DFT results

## HgTe (P3221)
GGA-PBEsol results
remark: without LO-TO splitting
maximum zone-center phonon frequency (no LO-TO splitting): 165 cm⁻¹
measured: HgTe (zinc blende, F-43m): highest zone-centre phonon = 116 cm⁻¹ (film, 1.5 K, resonant Raman scattering)

## HfZr2O6 (P-31m, no. 162)
r²SCAN results
heat of formation: -3.60 eV per atom

## Rb2LiIrI6 (P-3m1, no. 164)
optB88-vdW results
atomic volume: 38.3 Å3/atom

## Ba2AuAs (R-3m, no. 166)
GGA-PBEsol results
remark: doubtful
average electronic part of the relative permittivity: 13.20
n_avg (long-wavelength limit, mean over directions): 3.634

## AuRhS2 (R-3m)
evGW@r2SCAN results
computed energy gap: 1.54 eV

## ThOHCl (R-3m, no. 166)
HSE06+D3(BJ) results
lowest optical phonon frequency at Γ (imaginary shown as negative): 69.49 cm⁻¹

## Sc2Al3N5 (Imm2, no. 44)
MACE-MPA-0 (machine-learned potential) results
lowest optical phonon frequency at Γ (imaginary shown as negative): 128.5 cm⁻¹

## KNa2P (Pmmn, no. 59), biaxial ε_∥ = +0.75%, (001) plane
GGA-PBEsol results
remark: without LO-TO splitting
maximum zone-center phonon frequency (no LO-TO splitting): 228 cm⁻¹

## GeGa2O4 (Ama2, no. 40)
r²SCAN results
average electronic part of the relative permittivity: 3.552
n_avg (long-wavelength limit, mean over directions): 1.885

## Ba2AuN (R3m, no. 160)
WC results
m_e*: 0.22 m₀

## AuScS2 (R-3m, no. 166)
WC results
atomic volume: 22.1 Å3/atom

## HfTiMoZn (P4mm)
LDA results
atomic volume: 15.9 Å3/atom

## Ba4Hg2BiAsSb2 (Pm, no. 6)
HSE results
atomic volume: 36.8 Å3/atom

## In4GaPSb4 (R3m, no. 160)
r²SCAN results
ρ_calc: 5.435 g/cm³
mean nearest-neighbour distance: 2.699 Å
unit-cell edge length a: 4.485 Å
cell length c: 55.08 Å
mean distance d_avg of the 4 nearest atoms from the P site: 2.655 Å

## CsYRuH6 (F-43m, no. 216)
r²SCAN results
lowest optical phonon frequency at Γ (imaginary shown as negative): -168.0 cm⁻¹
average electronic part of the relative permittivity: 5.155
n_avg (long-wavelength limit, mean over directions): 2.271
optical anisotropy Δn (n_e − n_o): 0.000

## Ga5P4Sb (R3m, no. 160), pressure: 1.5 GPa
GW (G0W0 from r2SCAN) results
remark: doubtful
computed energy gap: 0.80 eV

## tantalum(V) oxide (Ta2O5) (Cmmm, no. 65)
r2SCAN+D3(BJ)-ATM results
heat of formation: -3.08 eV per atom
measured: Ta2O5 (β): formation enthalpy = -489 kcal/mol (powder, 298.15 K, combustion bomb calorimetry)

## BaSrAuP (F-43m, no. 216)
GGA-PBEsol results
remark: doubtful
average electronic part of the relative permittivity: 21.09
n_avg (long-wavelength limit, mean over directions): 4.592

## Ta2Mo3Ni (R-3m, no. 166), lattice fixed to that of Ta2V3Ni
r²SCAN results
mean nearest-neighbour distance: 2.602 Å
mean distance d_avg of the 6 nearest atoms from the Mo site: 2.469 Å

## rhenium diboride (ReB2) (P63/mmc, no. 194)
GGA-PBEsol results
remark: without LO-TO splitting
maximum zone-center phonon frequency (no LO-TO splitting): 850 cm⁻¹

## LaHS2 (P21/m, no. 11), -1% axial strain in the [100] direction
r²SCAN results
atomic volume: 22.3 Å3/atom

## K2CdSiO4 (I-4, no. 82)
r2SCAN+D3(BJ)-ATM results
lowest optical phonon frequency at Γ (imaginary shown as negative): 61.67 cm⁻¹
average electronic part of the relative permittivity: 2.828
n_avg (long-wavelength limit, mean over directions): 1.682
optical anisotropy Δn (n_e − n_o): -0.034

## Mg2CdZn3Te6 (P3m1, no. 156)
r2SCAN+D4 results
remark: doubtful: it includes the strain energy of another functional's geometry
heat of formation: -0.69 eV per atom

## LuSi (Cmcm)
HSE results
atomic volume: 20.1 Å3/atom